DFT-PBEsol run on TiCrAlC (titanium chromium aluminum carbide) (#156), uniaxial strain ∥ [0001]: -1.5% finished: a = 2.927 angstrom, unit cell dimension c = 25.80 angstrom, density ρ = 4.819 g/cm³, average nearest-neighbour interatomic distance = 2.166 angstrom, minimum distance from Ti to its nearest neighbors = 2.061 angstrom, maximum distance from Ti to its first-shell neighbors = 2.065 angstrom
PBE+U run on K₃Mn₂O₄ (potassium manganese oxide) (#70) finished: a = 6.153 angstrom, lattice constant b = 11.72 angstrom, unit cell dimension c = 17.18 angstrom
DFT-PBE run on InAl3P4 (P3m1), +3% biaxial strain in the (11-20) plane finished: a = 4.036 angstrom, unit cell dimension c = 13.43 angstrom, density ρ = 2.869 g/cm³, average nearest-neighbour interatomic distance = 2.442 angstrom, minimum distance from P to its nearest neighbors = 2.428 angstrom, maximum distance from P to its first-shell neighbors = 2.635 angstrom
DFT-PBE run on ordered In₀.₇₅Ga₀.₂₅P (#8) finished: a = 15.32 angstrom, lattice constant b = 4.123 angstrom, unit cell dimension c = 7.149 angstrom, density ρ = 4.469 g/cm³, average nearest-neighbour interatomic distance = 2.485 angstrom, β (conventional cell) = 117.7 °
DFT-PBEsol run on Er₂Si₂O₇ (#12) finished: a = 6.834 angstrom, lattice constant b = 8.888 angstrom, unit cell dimension c = 4.737 angstrom, density ρ = 5.924 g/cm³, average nearest-neighbour interatomic distance = 1.743 angstrom, β (conventional cell) = 101.6 °; vs experimental value: a = 6.854, b = 8.951, c = 4.717 Å (single crystal, 296.15 K, single-crystal X-ray diffraction, on the paper's own axes), density = 5.78 g/cm³ (type C (monoclinic), powder, 293 K, pycnometer)
DFT-PBEsol run on MgCd₂ZnS₄ (magnesium cadmium zinc sulfide) (#156), uniaxial strain ∥ [112̄0]: -0.8% finished: a = 4.008 angstrom, unit cell dimension c = 26.31 angstrom, density ρ = 4.040 g/cm³, average nearest-neighbour interatomic distance = 2.425 angstrom, minimum distance from Cd to its nearest neighbors = 2.492 angstrom, maximum distance from Cd to its first-shell neighbors = 2.523 angstrom
DFT-PBEsol run on ordered In₀.₅Al₁.₅O₃ (#146), -1% (0001) biaxial strain finished: a = 4.915 angstrom, unit cell dimension c = 13.41 angstrom, density ρ = 5.182 g/cm³, average nearest-neighbour interatomic distance = 1.888 angstrom, minimum distance from In to its nearest neighbors = 2.056 angstrom, maximum distance from In to its first-shell neighbors = 2.273 angstrom
DFT-PBE run on ZrSi₃O₈ (#10) finished: a = 4.380 angstrom, lattice constant b = 2.831 angstrom, unit cell dimension c = 8.935 angstrom, density ρ = 4.549 g/cm³, average nearest-neighbour interatomic distance = 1.835 angstrom, β (conventional cell) = 90.20 °
DFT-PBE run on ordered Sn₀.₅Si₀.₅O₂ (#65) finished: a = 6.328 angstrom, lattice constant b = 6.506 angstrom, unit cell dimension c = 2.979 angstrom, density ρ = 5.708 g/cm³, average nearest-neighbour interatomic distance = 1.854 angstrom, minimum distance from O to its nearest neighbors = 1.775 angstrom
DFT-PBEsol run on Na2GaBC2 (P-6m2) (remark: doubtful) finished: a = 3.166 angstrom, average nearest-neighbour interatomic distance = 2.124 angstrom
DFT-PBE run on Co₄GaGe₃ (cobalt gallium germanide) (#26) finished: a = 3.794 angstrom, lattice constant b = 11.27 angstrom, unit cell dimension c = 4.974 angstrom, density ρ = 8.169 g/cm³, average nearest-neighbour interatomic distance = 2.393 angstrom, minimum distance from Ga to its nearest neighbors = 2.413 angstrom
DFT-PBEsol run on ordered Mg₀.₅Hg₀.₅Se (#156), uniaxial strain ∥ [11̄00]: -2.25% finished: a = 4.232 angstrom, unit cell dimension c = 6.951 angstrom, density ρ = 5.798 g/cm³, average nearest-neighbour interatomic distance = 2.592 angstrom, minimum distance from Se to its nearest neighbors = 2.570 angstrom, maximum distance from Se to its first-shell neighbors = 2.654 angstrom
DFT-PBE run on AgAl (R-3m), +0.8% uniaxial strain along [0001] finished: a = 2.959 angstrom, unit cell dimension c = 13.47 angstrom, density ρ = 6.577 g/cm³, average nearest-neighbour interatomic distance = 2.821 angstrom, minimum distance from Ag to its nearest neighbors = 2.821 angstrom, maximum distance from Ag to its first-shell neighbors = 2.959 angstrom
DFT-PBE run on Zr₃Ni₂Si₃ (zirconium nickel silicide) (#63) finished: a = 3.864 angstrom, lattice constant b = 9.967 angstrom, unit cell dimension c = 13.05 angstrom
DFT-PBE run on Cd₂AsCl (#166), external pressure of 6 GPa finished: a = 4.018 angstrom, unit cell dimension c = 18.93 angstrom, density ρ = 6.308 g/cm³, average nearest-neighbour interatomic distance = 2.752 angstrom, minimum distance from Cl to its nearest neighbors = 2.927 angstrom, maximum distance from Cl to its first-shell neighbors = 2.927 angstrom
DFT-PBEsol run on calcite-type ScBO₃ finished: a = 4.765 angstrom, unit cell dimension c = 15.22 angstrom, density ρ = 3.455 g/cm³, average nearest-neighbour interatomic distance = 1.531 angstrom; vs experimental value: a = 4.759, c = 15.321 Å (calcite type), density = 3.45 g/cm³ (calcite type)
DFT-PBE run on Nd2NiAs2 (P63/mmc) finished: a = 4.187 angstrom, unit cell dimension c = 15.01 angstrom
DFT-PBEsol run on WN (tungsten nitride) (#194), -1.5% (0001) biaxial strain finished: a = 2.793 angstrom, unit cell dimension c = 11.62 angstrom, density ρ = 16.75 g/cm³, average nearest-neighbour interatomic distance = 2.152 angstrom, minimum distance from W to its nearest neighbors = 2.134 angstrom, maximum distance from W to its first-shell neighbors = 2.206 angstrom; vs experimental value: unstrained WN (phase not stated): density = 15940 kg/m³
DFT-PBE run on Sr₂ZrTiO₆ (strontium zirconium titanium oxide) (#87), +1.5% (001) biaxial strain finished: a = 5.773 angstrom, unit cell dimension c = 8.089 angstrom, density ρ = 5.056 g/cm³, average nearest-neighbour interatomic distance = 2.133 angstrom, minimum distance from Zr to its nearest neighbors = 2.083 angstrom, maximum distance from Zr to its first-shell neighbors = 2.119 angstrom
DFT-r2SCAN run on Ti₂TaNbN₄ (titanium tantalum niobium nitride) (#160), +0.8% (0001) biaxial strain finished: a = 3.067 angstrom, unit cell dimension c = 30.10 angstrom, density ρ = 8.647 g/cm³, average nearest-neighbour interatomic distance = 2.148 angstrom, minimum distance from Ta to its nearest neighbors = 2.174 angstrom, maximum distance from Ta to its first-shell neighbors = 2.189 angstrom
PBE+D3(BJ) run on InVS₂Se₂ (#8), uniaxial strain ∥ [001]: +2.25% finished: a = 11.21 angstrom, lattice constant b = 3.606 angstrom, unit cell dimension c = 6.768 angstrom, density ρ = 4.864 g/cm³, average nearest-neighbour interatomic distance = 2.435 angstrom, minimum distance from S to its nearest neighbors = 2.325 angstrom
DFT-PBEsol run on HfSnO₄ (hafnium tin oxide) (#65), uniaxial strain ∥ [010]: -1% finished: a = 6.767 angstrom, lattice constant b = 6.757 angstrom, unit cell dimension c = 3.205 angstrom, density ρ = 8.185 g/cm³, average nearest-neighbour interatomic distance = 2.067 angstrom, minimum distance from O to its nearest neighbors = 2.062 angstrom
DFT-PBEsol run on LaPdFeGe₂ (lanthanum palladium iron germanide) (#22) finished: a = 5.980 angstrom, lattice constant b = 5.998 angstrom, unit cell dimension c = 10.17 angstrom, density ρ = 8.128 g/cm³, average nearest-neighbour interatomic distance = 2.616 angstrom, minimum distance from Ge to its nearest neighbors = 2.455 angstrom
DFT-PBE run on MnSiCO (Cm), -0.75% biaxial strain in the (001) plane finished: a = 5.306 angstrom, lattice constant b = 3.121 angstrom, unit cell dimension c = 5.401 angstrom, density ρ = 4.123 g/cm³, average nearest-neighbour interatomic distance = 1.854 angstrom, minimum distance from O to its nearest neighbors = 1.766 angstrom
DFT-PBEsol run on wurtzite InN (#186), -1.2% (112̄0) biaxial strain finished: a = 3.517 angstrom, unit cell dimension c = 5.647 angstrom, density ρ = 6.990 g/cm³, average nearest-neighbour interatomic distance = 2.147 angstrom, minimum distance from In to its nearest neighbors = 2.147 angstrom, maximum distance from In to its first-shell neighbors = 2.155 angstrom; vs experimental value: unstrained InN (P63mc): a = 3.548, c = 5.703 Å, density = 6.81 g/cm³ (298 K)
DFT-PBEsol run on ZnAuAlO4 (R3m), at 8 GPa finished: a = 3.279 angstrom, unit cell dimension c = 24.57 angstrom, density ρ = 7.697 g/cm³, average nearest-neighbour interatomic distance = 1.927 angstrom, minimum distance from O to its nearest neighbors = 1.854 angstrom, maximum distance from O to its first-shell neighbors = 2.118 angstrom
DFT-r2SCAN run on AuCuSn₂ intermetallic (#156), uniaxial strain ∥ [0001]: +1% finished: a = 4.245 angstrom, unit cell dimension c = 16.03 angstrom, density ρ = 9.917 g/cm³, average nearest-neighbour interatomic distance = 2.675 angstrom, minimum distance from Sn to its nearest neighbors = 2.734 angstrom, maximum distance from Sn to its first-shell neighbors = 2.852 angstrom
DFT-PBEsol run on ZrSiS (#129) finished: a = 3.523 angstrom, unit cell dimension c = 7.999 angstrom, density ρ = 5.064 g/cm³, average nearest-neighbour interatomic distance = 2.588 angstrom, minimum distance from Si to its nearest neighbors = 2.491 angstrom, maximum distance from Si to its first-shell neighbors = 2.796 angstrom; vs experimental value: a = 3.55 Å (tetragonal), density = 4.96 g/cm³ (tetragonal, calculated from X-ray cell)
DFT (LDA) run on W₃AlC₂ (tungsten aluminum carbide) (#194), +2.25% (0001) biaxial strain finished: a = 3.087 angstrom, unit cell dimension c = 17.96 angstrom, density ρ = 13.50 g/cm³, average nearest-neighbour interatomic distance = 2.221 angstrom, minimum distance from W to its nearest neighbors = 2.090 angstrom, maximum distance from W to its first-shell neighbors = 2.181 angstrom
DFT-PBE run on Zn4GeSiO8 (I-4) finished: a = 7.169 angstrom, unit cell dimension c = 6.626 angstrom, density ρ = 4.780 g/cm³, average nearest-neighbour interatomic distance = 1.792 angstrom, minimum distance from Ge to its nearest neighbors = 1.778 angstrom, maximum distance from Ge to its first-shell neighbors = 1.778 angstrom
PBE+D3(BJ) run on WMo2S6 (Cm) finished: a = 5.464 angstrom, lattice constant b = 9.464 angstrom, unit cell dimension c = 6.268 angstrom, density ρ = 6.083 g/cm³, average nearest-neighbour interatomic distance = 2.401 angstrom, β (conventional cell) = 106.9 °
PBE+U run on Sr2SbCoO5 (Ima2) finished: a = 15.40 angstrom, lattice constant b = 6.114 angstrom, unit cell dimension c = 5.877 angstrom